Calculations on a two-dimensional (2D) nanosheet of F2I2O6Sn [P2_1] (1-layer-thick film) with HISS yield a computed Eg^dir of 5.907 eV. In experiments on bulk F2I2O6Sn (P21), the band gap is 4.08 eV.
Calculations on copper at the iridium position (next to 8 Ir and 4 Ru) in Ir3Ru [P4/mmm] (1/24 substitution) with r2SCAN+rVV10 yield a density of states within about 0.4 eV of the Fermi energy of 0.880 states/eV per atom.
Calculations on the (11-20) surface of LaYPS [R3m] (8.1 Å film) with r2SCAN+D3(BJ)+SOC yield a density of states within about 0.2 eV of the Fermi energy of 0.458 states/eV per atom.
Calculations on neutral tin on the titanium site in HSnTi3 [Pm-3m] (calculated in a cell of 35 atoms) with PBEsol yield a density of states within about 0.4 eV of the Fermi energy of 0.888 states/eV per atom.
Calculations on niobium at the scandium position in Ag2SbSc [P4/mmm] (1/8 substitution) with r2SCAN-L (remark: doubtful: it includes the strain energy of another functional's geometry) yield a ΔE_sub of 2.1 eV.
Calculations on Cd2Mg2STe3 (010) [Cm] (6.7 Å thick film) with HISS yield an ionization potential of 6.3 eV.
With r2SCAN+D3(BJ)-ATM, we obtain for a neutral F interstitial in Mg2CdZn4O7 [Cm] (28-atom cell) a total magnetic moment per cell of 0.988 Bohr magnetons and a largest local magnetic moment (spin contribution) of 0.168 Bohr magnetons.
With LDA, we obtain for CaCu4Mg2 [I4/mcm] a density of states within about 0.4 eV of the Fermi energy of 0.417 states/eV per atom.
With HSEsol, we obtain for Ba4In2Zn [I4/mmm] a density of states within about 0.4 eV of the Fermi energy of 0.761 states/eV per atom.
Calculations on gold at the zirconium position in 1T-Te2Zr [P-3m1] (1/9 substitution) with r2SCAN+rVV10 yield a ΔE_sub of 4.1 eV.
With HSE06, we obtain for Sc6ZnTe2 [P-62m] a density of states within about 0.2 eV of the Fermi energy of 0.716 states/eV per atom.
Calculations on Cr4AlTe8 [F-43m] with PBEsol yield a lowest Γ-point phonon frequency excluding acoustic modes (imaginary reported as negative) of 56.21 cm^-1.
With PBEsol, we obtain for MnSn (10-10) [P6/mmm] (12.3 Å thick film) a computed energy gap of 0.0 eV.
Calculations on neutral selenium on the sulfur site (site 1 of 3) in ordered PbS0.75Se0.25 [P2/m] (calculated in a cell of 32 atoms) with r2SCAN+rVV10 yield an average outward displacement of the defect's nearest neighbors of 0.051 angstrom and a largest host-atom relaxation distance of 0.061 angstrom.
Calculations on a sheet of BiTe2 [C2/m] (2 layers) with r2SCAN+rVV10 yield an EA of 3.9 eV.
With PBEsol, we obtain for CuNi3Sn3 (010) [Cm] (6.1 Å thick film) a computed energy gap of 0.0 eV.
With PET-OMat-S (machine-learned potential), we obtain for Ba4Sn3TeS12 [Pm] a heat of formation of -1.0 eV atom⁻¹.
Calculations on N2TaY [R-3m] with HSE06 yield a density of states within about 0.2 eV of the Fermi energy of 0.277 states/eV per atom and a Fermi velocity averaged over the Fermi surface of 7.167 10⁵ m/s.
With rVV10, we obtain for a two-dimensional (2D) nanosheet of MgO6Sn4Zn [Cm] (1-layer-thick film) (remark: doubtful) an EA of 2.8 eV.
Calculations on boron at the aluminum position (site 2 of 3) in Al5As2InN4 [R3] (1/10 substitution) with r2SCAN yield a unit-cell parameter a of 5.946 angstrom, a c-axis length of 18.33 angstrom, a mean dopant–neighbour distance over the 3 closest atoms of 1.554 angstrom and a ΔV_atom/V_atom of -1.823 %.
Calculations on GeSiTi (010) [Fdd2] (6.5 Å thick film) with r2SCAN yield a density of states within about 0.2 eV of the Fermi energy of 0.940 states/eV per atom.
Calculations on V9W (010) [P2_1/m] (6.3 Å thick film) with r2SCAN yield a density of states within about 0.2 eV of the Fermi energy of 1.423 states/eV per atom.
Calculations on CP2Sc4 [Pbam] with PBEsol (remark: without LO-TO splitting) yield a highest phonon wavenumber at q = 0 (without LO–TO splitting) of 587 cm^-1.
With r2SCAN+SOC, we obtain for La3ScZn4 [P4/mmm] a density of states within about 0.4 eV of the Fermi energy of 0.934 states/eV per atom.
With PBEsol, we obtain for IrW3O8 [Immm] a density of states within about 0.4 eV of the Fermi energy of 0.487 states/eV per atom.
Calculations on NiPRh (10-10) [P-62m] (15.3 Å thick film) with r2SCAN yield a mean NN distance of 2.255 angstrom, a film thickness measured between the outermost atomic centers of 13.92 angstrom and a shortest nearest-neighbor distance of 2.190 angstrom.
Calculations on the (10-10) surface of LuIrAl [P-62m] (12.0 Å film) with r2SCAN+SOC yield a density of states within about 0.2 eV of the Fermi energy of 0.665 states/eV per atom.
Calculations on Sr substituting for Gd in Gd2Sn2O7 [Fd-3m] (1 in 8) with HSE06 yield a computed largest energy gap near the Fermi level of 4.204 eV, a computed E_gap (HOMO-LUMO) of 0.000 eV, a total magnetic moment per cell of 48 Bohr magnetons and a largest local magnetic moment (spin contribution) of 6.847 Bohr magnetons. When undoped Gd2Sn2O7 (Fd-3m) is measured, the band gap is 4.9 eV (experimental value quoted from Pei et al.).
With HSE12, we obtain for As3Cd2KZn2 (11-20) [R-3m] (6.3 Å thick film) a computed energy gap of 1.4 eV.
Calculations on BiCaCu [P6_3mc] with PBEsol yield a lowest Γ-point phonon frequency excluding acoustic modes (imaginary reported as negative) of 70.87 cm^-1.
Calculations on Ti substituting for Ta (6-fold site) in Ta4AlC3 [P63/mmc] (4.17% Ti) with HSE06 yield a density of states within about 0.4 eV of the Fermi energy of 0.251 states/eV per atom.
With AM05, we obtain for a neutral Al vacancy in Cd4Al6O12S [I-43m] (46-atom cell) a total magnetic moment per cell of 3.001 Bohr magnetons and a largest local magnetic moment (spin contribution) of 0.518 Bohr magnetons.